Mg2FeRh4Ge (P4/mmm), neutral Mg vacancy (site 2 of 2), 32-atom cell, from the pure elements / PET-OMat-S (machine-learned potential) / defect formation energy: 2.3 eV
CdO(110) surface (I4/m, tetragonal), 12.8 Å thin film / vdW-DF3-opt2 / electron affinity: 5.1 eV
In2GaPSb2 (I-4m2) / DFT-HSE06 / calculated widest gap near the Fermi level: 0.330 eV / calculated gap between filled and empty levels: 0.330 eV
Sc2AsSb (P63/mmc), Sn substituting for Sb, 1 in 8 / DFT-r2SCAN / density of states within about 0.4 eV of the Fermi level: 0.255 states/eV per atom
Ba3CaRu2O9 (P63/mmc), Cl substituting for O (next to 1 Ru), 1 in 18 / WC (remark: not the ground state) / net spin moment of the cell: 7 μB / largest spin moment on one atom: 1.145 μB
InAu5Ge (P4/mmm, tetragonal) / HISS / density of states within about 0.4 eV of the Fermi level: 0.249 states/eV per atom
Ga2V3HfN2 (P3m1, trigonal), neutral antisite vanadium on the hafnium sublattice, 32-atom cell, μi = μi(pure element) / DFT-PBEsol / defect formation energy: 0.3 eV
Cs6Na2Pb7Sb (Cm), middle pair / DFT-r2SCAN (remark: doubtful) / interaction energy of the pair (negative for attraction): -0.072 eV
Sn2Zn2Sr(010) surface (P21/m, monoclinic), 9.0 Å thin film / DFT-HSE06 (remark: doubtful: it includes the strain energy of another functional's geometry) / surface energy: 0.6 J/m2
Ca5Zn4Ge (P4/mmm), (110) surface, 10.1 Å film / r²SCAN+SOC / work function: 3.1 eV
SnLa2I2 (R-3m, rhombohedral), yttrium dopant on a lanthanum site, 1 out of 14 / optPBE-vdW / calculated widest gap near the Fermi level: 0.306 eV / calculated gap between filled and empty levels: 0.306 eV
Zr2PtSi2 (P4/mbm), Ir substituting for Pt, 1 in 6 / r²SCAN+SOC / density of states within about 0.4 eV of the Fermi level: 0.407 states/eV per atom
Sn2Al3RhLa3 (P31m, trigonal), germanium dopant on a tin site, 1 out of 6 / DFT-HSE06 (remark: doubtful: it includes the strain energy of another functional's geometry) / substitution energy: -0.2 eV
V2Ni3O8 (Cmce, orthorhombic), copper dopant on a nickel site (site 2 of 2), 1 out of 6 / DFT-r2SCAN / calculated widest gap near the Fermi level: 0.839 eV / calculated gap between filled and empty levels: 0.713 eV; vs experiment: undoped V2Ni3O8 (Kagome staircase, Cmce): band gap 2.29 eV (single crystal, 300 K, optical absorption)
In2RuMg(010) surface (Cmcm, orthorhombic), 10.5 Å thin film / HSE12s / density of states within about 0.2 eV of the Fermi level: 0.320 states/eV per atom
Magnéli phase Ti8O15, nitrogen dopant on an oxygen site (site 14 of 15), 1 out of 30 / DFT-r2SCAN / substitution energy: 3.0 eV